Zr-Bi compound ZrBi (Cmcm, No. 63)
functional: r2SCAN+rVV10
V/N: 25 Å3/atom
observed: volume = 24.80 Å³/atom (293 K, diffraction)

AgTaSe<sub>2</sub> (silver tantalum selenide) (P6<sub>3</sub>/mmc, No. 194)
functional: r2SCAN+rVV10
V/N: 21 Å3/atom

ScRhH<sub>2</sub> (scandium rhodium hydride) (P4/mmm, No. 123)
functional: r²SCAN
V/N: 10 Å3/atom

V<sub>2</sub>MoO<sub>8</sub> (vanadium molybdenum oxide) (P1, No. 1)
functional: r²SCAN
V/N: 13 Å3/atom
observed: V2MoO8 (Cmm2): volume = 13.18 Å³/atom (diffraction)

ilmenite-type SnMgO<sub>3</sub>
functional: HSE
V/N: 11 Å3/atom

GaAgSiTe<sub>4</sub> (I-4, No. 82)
functional: r2SCAN+rVV10
V/N: 30 Å3/atom

PbHfS<sub>3</sub> (lead hafnium sulfide) (Pnma, No. 62)
functional: r2SCAN+rVV10
V/N: 23 Å3/atom
observed: volume = 23.40 Å³/atom (diffraction)

anhydrite (CaSO4) (Cmcm)
functional: GGA-PBEsol
V/N: 13 Å3/atom
observed: volume = 12.63 Å³/atom (diffraction)

ZnAs<sub>2</sub> (zinc arsenide) (Pna2<sub>1</sub>, No. 33)
functional: r2SCAN+D4
V/N: 23 Å3/atom
observed: ZnAs2 (P21/c): volume = 23.29 Å³/atom (diffraction)

YInS<sub>3</sub> (yttrium indium sulfide) (R-3, No. 148)
functional: r2SCAN+rVV10
V/N: 24 Å3/atom

Ba<sub>2</sub>P<sub>2</sub>TeO<sub>9</sub> (P-1, No. 2)
functional: r²SCAN
V/N: 15 Å3/atom

NaN<sub>3</sub> (sodium nitride) (R-3m, No. 166)
functional: r²SCAN
V/N: 14 Å3/atom

Li<sub>2</sub>Co<sub>5</sub>AlO<sub>8</sub> (lithium cobalt aluminum oxide) (Immm, No. 71)
functional: r2SCAN+U
V/N: 9 Å3/atom

Cs3GaWO6 (P-1)
functional: r²SCAN
V/N: 24 Å3/atom

Ge<sub>2</sub>TeSe (P2<sub>1</sub>/c, No. 14)
functional: r2SCAN+rVV10
V/N: 26 Å3/atom

SrPt3Be2 (P6/mmm)
functional: GGA-PBEsol
V/N: 15 Å3/atom

LiSH (Cc)
functional: r2SCAN+rVV10
V/N: 15 Å3/atom
observed: LiSH (Ama2): volume = 15.90 Å³/atom (diffraction)

TiCoCuSi (F-43m)
functional: r2SCAN+rVV10
V/N: 12 Å3/atom

RbScS<sub>2</sub> (rubidium scandium sulfide) (R-3m, No. 166)
functional: r²SCAN
V/N: 24 Å3/atom
observed: volume = 23.98 Å³/atom (293 K, diffraction)

Pd5AgSe (P4/mmm)
functional: r2SCAN+rVV10
V/N: 16 Å3/atom

TlSbO<sub>3</sub> (Fd-3m, No. 227)
functional: r²SCAN
V/N: 15 Å3/atom
observed: TlSbO3 (P6322): volume = 17.40 Å³/atom (diffraction)

RbHSe (Pmc2<sub>1</sub>, No. 26)
functional: r2SCAN+rVV10
V/N: 24 Å3/atom

K<sub>2</sub>MgTe<sub>2</sub> (potassium magnesium telluride) (Ibam, No. 72)
functional: r2SCAN+rVV10
V/N: 37 Å3/atom

K-Na-In compound KNa<sub>4</sub>In<sub>2</sub> (C2/m, No. 12)
functional: r²SCAN
V/N: 31 Å3/atom